| formula | symmetry | system | functional | remark | result | expt. |
|---|---|---|---|---|---|---|
| GeS | R3m | +1% uniaxial strain along [0001] | DFT (PBEsol) | - | volume 19.4 Å³ per atom | unstrained GeS (Pnma): volume 20.54 Å³/atom (diffraction) |
| Al3As2Sb | Imm2 | +2% biaxial strain in the (001) plane | DFT (PBE) | - | volume 26.3 Å³ per atom | - |
| CaSrZr2O6 | P4/mmm | - | optB88-vdW | - | calculated E_g 3.43 eV | - |
| WRuP2Cl2 | P-6m2 | - | PET-OMat-S (machine-learned potential) | doubtful: it includes the strain energy of another functional's geometry | formation energy per atom -0.10 eV/atom | - |
| L10 AuCu | P4/mmm | at 4.5 GPa | DFT (PBE) | - | lattice constant a 2.850 Å; c 3.585 Å; density 14.85 g/cc; average nearest-neighbor distance 2.697 Å; smallest first-neighbour distance of gold 2.697 Å; maximum first-shell bond length around gold 2.850 Å | AuCu (tetra-auricupride, P4/mmm) at ambient pressure: density 15.03 g/cm³; AuCu (P4/mmm) at ambient pressure: a = 2.8, c = 3.67 Å (X-ray diffraction) |
| Nb | Fm-3m | - | DFT (PBE) | - | density of states within about 0.2 eV of the Fermi energy 1.504 states/eV per atom; average electron speed at the Fermi level 5.077 10⁵ m/s; structural energy difference ΔE relative to the bcc phase 322.9 meV/atom | - |
| anti-Ruddlesden-Popper Sr4Sb2O | I4/mmm | - | SevenNet-l3i5+D3(BJ) (machine-learned potential) | - | bulk modulus B_0 43 GPa | - |
| SnGeO4 | Cmmm | +3% biaxial strain in the (001) plane, other dimensions held | PBE+D3(BJ) | - | minimum optical phonon frequency ω_min at the Γ point (imaginary modes negative) 129.8 cm-1 | - |
| LaTiO3 | P3m1 | - | r2SCAN meta-GGA | - | density of states within about 0.2 eV of the Fermi energy 0.416 states/eV per atom; degree of spin polarisation around E_F 100 %; largest single-site spin moment (m_max) 0.931 Bohr magnetons | LaTiO3 (orthorhombically distorted perovskite, Pnma): ordered moment 0.46 μB (for Ti, neutron scattering) |
| Ni2CuAl3 | P4mm | +2.4% uniaxial strain along [001] | PW91 | - | volume 12.9 Å³ per atom | - |
| Al2B2N3P | Amm2 | - | DFT (PBEsol) | doubtful: the gap is so narrow that the bands may be crossed or inverted | calculated E_g 0.04 eV | - |
| SiCl3 | C2/m | - | SevenNet-l3i5+D3(BJ) (machine-learned potential) | - | minimum optical phonon frequency ω_min at the Γ point (imaginary modes negative) 24.74 cm-1 | - |